First-principles data

Q: What does r2SCAN give for V₅ReSi₂ (P4̄m2)?
A: The atomic volume is 12.9 A^3/atom.

Task: estimate the PBEsol result for ScW₂C₃ (P6₃/mmc).
Answer: atomic volume 10.6 A^3/atom

Task: estimate the r2SCAN result for Pb₃Sb₄O₉ (R3).
Answer: atomic volume 19.0 A^3/atom

Task: estimate the HSE06 result for CuZn₂Au₃Si₂Te₈ (P4̄).
Answer: atomic volume 28.7 A^3/atom

Task: estimate the r2SCAN result for Pd4AuO5 (P42/m).
Answer: atomic volume 13.0 A^3/atom

Task: estimate the r2SCAN result for Ru₄AlSi₃ (P4/mmm).
Answer: atomic volume 12.5 A^3/atom

Task: estimate the r2SCAN result for LaSmTa2O8 (P21).
Answer: atomic volume 13.3 A^3/atom

Task: estimate the r2SCAN result for MgMnSe₂ (P4̄m2).
Answer: atomic volume 25.6 A^3/atom

Task: estimate the PBEsol result for Ti₄As₃ (I4̄3d).
Answer: atomic volume 15.6 A^3/atom

Q: What does r2SCAN give for KGeNbO5 (Pna21)?
A: The atomic volume is 15.6 A^3/atom.

Task: estimate the r2SCAN result for Li₂PtGe₃ (P6₃/mmc).
Answer: atomic volume 16.5 A^3/atom

Task: estimate the r2SCAN result for NbS (P6̄m2).
Answer: atomic volume 15.6 A^3/atom
Measurements on it find a volume of 15.55 Å³/atom (diffraction).

Task: estimate the r2SCAN result for GeWO₅ (I4̄).
Answer: atomic volume 12.0 A^3/atom

Q: What does r2SCAN give for Mg₃BeS₄ (Pmn2₁)?
A: The atomic volume is 20.4 A^3/atom.

Q: What does r2SCAN give for V₆NiSi (Pm3̄)?
A: The atomic volume is 12.7 A^3/atom.

Task: estimate the r2SCAN result for LiGaAl₂SnAs₄ (R3m).
Answer: atomic volume 24.0 A^3/atom